Calculated properties

Sr₃Ru₂O₅Br₂ [No. 139] was studied in DFT (PBE), where its density of states within about 0.4 eV of the Fermi energy equals 0.617 states/eV per atom. In₃NSb₂ [No. 71] was studied in SCAN, where its density of states within about 0.2 eV of the Fermi energy equals 0.316 states/eV per atom. RbCuH2O2 [C2] (on the lattice of KCuH2O2) was studied in PBEsol+D3, where its conduction-band effective mass equals 0.77 m_e. Within r2SCAN meta-GGA, HfTi3O8 [Immm] (+1.2% biaxial strain in the (001) plane) (remark: doubtful) is found to have a conduction-band effective mass of 1.13 m_e. Within rev-vdW-DF2, a 2D slab of ordered W₀.₅Mo₀.₅O₃ (uniaxial strain ε_xx = +0.5%, x ∥ shortest lattice vector) (remark: doubtful) is found to have a conduction band minimum below the vacuum level of 7.27 eV. Within DFT (PBEsol), Cd3ZnS4 [P-43m] (+0.5% biaxial strain in the (001) plane) is found to have an average volume per atom of 23.3 Å^3/atom. Within DFT (PBEsol), ordered ZnS₀.₅Se₀.₅ [No. 115] (ordering with P4̄m2 symmetry, 67% of pairs unlike) is found to have an average volume per atom of 20.8 Å^3/atom. Within DFT (PBEsol), ordered Mg₀.₄Zn₀.₆O [No. 44] (under biaxial strain of -1% in the (010) plane) is found to have an average volume per atom of 11.7 Å^3/atom. Within GW (G0W0@PBE), AsB₃O₆ [No. 5] is found to have a calculated VBM–CBM gap of 7.02 eV. Within DFT (PBEsol), NaCl-type cesium iodide is found to have a calculated minimum direct band gap of 3.893 eV. Measurements on CsI (Pm-3m) find a band gap of 6.2 eV. Within PW91, GaAlO₃ [No. 167] is found to have a calculated minimum direct band gap of 3.084 eV. In experiments on GaAlO3 (alloy, R-3c), the band gap is 6.45 eV (film, XPS energy-loss onset). LuH3O3 [P63] was studied in LAK, where its calculated VBM–CBM gap equals 4.56 eV. ordered Ta₁.₅Nb₁.₅Al₂ [No. 38] (lattice parameters set to Ta₃Nb₃Ga₄ values) was studied in DFT (PBE), where its density of states within about 0.2 eV of the Fermi energy equals 0.362 states/eV per atom. Within DFT-LDA, Au (gold) (remark: doubtful) is found to have a ⟨d_NN⟩ of 2.880 Å, a unit cell dimension a of 4.073 Å and a mean distance d_avg of the 12 nearest atoms from the Au site of 2.880 Å. In the lab, it shows a = 4.07 Å (fcc, 298 K). Within DFT (PBEsol), LaMnSi [No. 129] (ferromagnetic order) is found to have an enthalpy of formation of -0.51 eV atom⁻¹. LiGaO₂ (lithium gallium oxide) [No. 123] was studied in PBE+D3 (remark: doubtful), where its conduction-band effective mass equals 0.16 m_e. Within MACE-MPA-0+D3(BJ) (machine-learned potential), GaB₃N₂P₂ [No. 44] (+1.6% equibiaxial strain in (010), other strain components zero) (remark: doubtful: it relaxed to a cell whose proportions differ from the given one's by over 8%; without LO-TO splitting) is found to have a highest phonon wavenumber at q = 0 (without LO–TO splitting) of 1062 1/cm. HfSSe [No. 10] (under biaxial strain of +1.5% in the (100) plane) was studied in PET-OMat-S+D3(BJ) (machine-learned potential) (remark: without LO-TO splitting), where its highest phonon wavenumber at q = 0 (without LO–TO splitting) equals 308 1/cm. HfVN2 [P4/mmm] (spins ferromagnetic) was studied in SCAN (remark: doubtful), where its average volume per atom equals 10.5 Å^3/atom. Ga₃PAsSb [No. 44] (under biaxial strain of -0.5% in the (001) plane) was studied in DFT (PBEsol), where its maximum first-shell bond length around gallium equals 2.586 Å and its ε_⊥ (normal to the (001) plane) equals 0.453 %. Within GLLB-SC, Ge4SSe3 [Pm] (+1% biaxial strain in the (001) plane) is found to have a hole effective mass (harmonic mean over directions) of 0.534 m_e. Zn₂Sc₂O₅ [No. 194] (under biaxial strain of -2.25% in the (112̄0) plane) was studied in DFT (PBE), where its average volume per atom equals 12.4 Å^3/atom. Within DFT-LDA, InAlO₃ [No. 140] is found to have an enthalpy of formation of -2.43 eV atom⁻¹. Within MACE-MPA-0 (machine-learned potential), cubic perovskite BZO (ε_[111] = -2%, uniaxial) is found to have an average volume per atom of 15.3 Å^3/atom. In experiments on unstrained BaZrO3 (Pm-3m), the volume is 14.73 Å³/atom (diffraction). HfTiNbN₃ [No. 44] was studied in SCAN, where its density of states within about 0.2 eV of the Fermi energy equals 0.338 states/eV per atom. Within revPBE, ordered Mg₀.₅Zn₀.₅O [No. 156] is found to have an average volume per atom of 12.7 Å^3/atom. Within rev-vdW-DF2, Cr₂OSeBr₂ [No. 25] is found to have a calculated VBM–CBM gap of 0.00 eV. A 2D slab of ordered W₀.₅Mo₀.₅Se₁.₅Te₀.₅ (uniaxial strain ε_yy = +1.5%, y in-plane and ⊥ shortest lattice vector) was studied in DFT (PBEsol), where its conduction-band effective mass equals 0.50 m_e. ordered Rb₀.₅K₀.₅AlCl₄ [No. 65] was studied in DFT (PBEsol), where its enthalpy of formation equals -1.68 eV atom⁻¹. InAlP2 [R3m] (+2.4% uniaxial strain along [11-20]) was studied in SevenNet-l3i5 (machine-learned potential), where its E(ε) − E(0) equals 3.946 meV per atom and its σ_uniaxial (tensile > 0) equals 2.261 GPa. Within DFT (PBE), ordered Ge₁.₅Si₁.₅N₄ [No. 146] (under uniaxial strain of +1.5% in the [0001] direction, other dimensions fixed) is found to have a ⟨d_NN⟩ of 1.780 Å, a shortest bond length from Si to its first coordination sphere of 1.750 Å and a maximum first-shell bond length around silicon of 1.802 Å. Within optB88-vdW, alpha-LiBi is found to have an average volume per atom of 24.4 Å^3/atom.